Computed values

In substituting for Sn (site 2 of 2) in SnGe2 (P3m1) (1 in 8) was studied in PBE, where its density of states within about 0.4 eV of the Fermi level equals 0.131 states/eV per atom.

Within PBE, a neutral cadmium antisite on the zinc site (site 2 of 2) in orthorhombic MgCd2Zn3O6 (No. 21) (24-atom cell) is found to have a mean outward shift of the defect site's first shell of neighbours of 0.170 Å and a largest shift of a host atom of 0.185 Å.

Within rev-vdW-DF2, a neutral boron interstitial in CrB-type tantalum monoboride (28-atom cell) is found to have a density of states within about 0.4 eV of the Fermi level of 0.233 states/eV per atom.

A neutral missing oxygen atom (site 2 of 3) in tetragonal BaSrNb2O6 (No. 123) (30-atom cell) was studied in r²SCAN, where its density of states within about 0.4 eV of the Fermi level equals 0.268 states/eV per atom.

tetragonal Mg2CdZnO4 (No. 99) was studied in PBE, where its lattice constant a equals 3.129 Å, its lattice constant c equals 9.013 Å, its density equals 5.463 g/cm³, its mean distance to the nearest neighbour equals 2.106 Å and its shortest distance between two atoms equals 2.031 Å.

W2Co3Mo3 (C2) was studied in TPSS, where its density of states within about 0.4 eV of the Fermi level equals 1.135 states/eV per atom.

Within r2SCAN+rVV10, rhombohedral GeBi2Te4 (No. 166) (remark: doubtful: it includes the strain energy of another functional's geometry) is found to have an energy of formation of -0.2 eV per atom. Measurements on it find a formation enthalpy of -114 kJ/mol.

Within SevenNet-l3i5+D3(BJ) (machine-learned potential), the wurtzite gallium phosphide (10-10) surface (No. 186) (9.9 Å film) is found to have a surface energy of 0.9 J/m². As measured, GaP (zinc-blende, F-43m) has a surface energy of 1.9 J/m² ((110) face).

Within PBE, a neutral missing carbon atom (site 1 of 3) in a sheet of Pb3Si2C3 (32-atom cell, from the pure elements) is found to have a defect formation energy of -1.9 eV.

hexagonal LaRhSb (No. 189) was studied in PBEsol, where its energy of formation equals -1.0 eV per atom.

Within rigid-ion Morse (force field), rhombohedral ZnZrO3 (zinc zirconate) (No. 161) is found to have a volume of 12 Å³ per atom.

Within r²SCAN, tungsten at a substitutional site in Mo (molybdenum) (12.5% W) is found to have a lattice constant a of 3.153 Å, a mean distance from the doped site to its 8 nearest neighbours of 2.730 Å and a change in volume per atom of 0.104 %.

Within PBEsol, a palladium-for-copper substitution (site 1 of 3) in trigonal CoCu5 (No. 164) (20% Pd) is found to have a density of states within about 0.4 eV of the Fermi level of 0.641 states/eV per atom, a spin polarisation near the Fermi level of -47.10 %, a net spin moment of the cell of 1.891 μB and a largest spin moment on one atom of 1.815 μB.

Within PET-MAD-S 1.6 (machine-learned potential), the (110) surface of NbP (I41md) (8.2 Å film) is found to have a surface energy of 2.2 J/m².

ThCr2Si2-type BaRu2As2 was studied in PBEsol (remark: doubtful: it includes the strain energy of another functional's geometry), where its energy of formation equals -0.7 eV per atom.

Within MACE-MPA-0 (machine-learned potential), the monoclinic AgAl5 (100) surface (No. 12) (7.0 Å film) is found to have a surface energy of 0.7 J/m².

An isolated sheet of 1T-tantalum disulfide (No. 164) (2 layers) was studied in rev-vdW-DF2, where its work function equals 5.3 eV. In the lab, TaS2 (P-3m1) shows a work function of 5.2 eV.

A neutral niobium interstitial in hexagonal NbWTe4 (No. 187) (24-atom cell, from the pure elements) was studied in PBE (remark: doubtful: it includes the strain energy of another functional's geometry), where its defect formation energy equals 1.4 eV.

Within PBEsol, a bismuth-for-selenium substitution in a sheet of PtSSe (1 in 12) is found to have a computed widest gap near the Fermi level of 1.104 eV and a computed gap between filled and empty levels of 0.000 eV.

rhombohedral Ga5AlSiAs5 (No. 146) (middle pair) was studied in PBE, where its computed widest gap near the Fermi level equals 0.517 eV and its computed gap between filled and empty levels equals 0.000 eV.

Within PBE, cubic indium nitride is found to have a volume of 16 Å³ per atom. In the lab, InN (P63mc) shows a volume of 15.39 Å³/atom (diffraction).

cubic ordered K0.75Rb0.25H (No. 221) was studied in PBEsol, where its longitudinal speed of sound in a polycrystal equals 3.900 km/s, its transverse speed of sound in a polycrystal equals 2.382 km/s and its elastic Debye temperature equals 274.9 K.

orthorhombic TiTaSi4 (No. 22) was studied in LDA, where its density of states within about 0.4 eV of the Fermi level equals 0.279 states/eV per atom.

Within LDA, an isolated sheet of rhombohedral ScSbSeTe2 (No. 160) (3 layers) (remark: doubtful) is found to have a work function of 5.8 eV.